Benchmark for paralstonite BaCa(CO3)2

Bulk modulus. In the lab it is 60 GPa (alstonite, earlier experiment). Calculations give 69 GPa with r2SCAN+rVV10 and 66 GPa with r2SCAN meta-GGA.

Density. Measurements give 3.75 g/cm³ (paralstonite), 3.62 g/cm³ (paralstonite, X-ray density, X-ray cell) and 3.6 g/cm³ (paralstonite). Calculations give 3.7 g/cm³ with r2SCAN meta-GGA, 3.66 g/cm³ with HSE06 hybrid DFT, 3.66 g/cm³ with PBE0 and 3.77 g/cm³ with r2SCAN+rVV10.

Volume. In the lab it is 13.41 Å³/atom (diffraction). Calculations give 13.51 Å³/atom with HSE06 hybrid DFT, 13.35 Å³/atom with r2SCAN meta-GGA, 13.49 Å³/atom with PBE0 and 13.11 Å³/atom with r2SCAN+rVV10.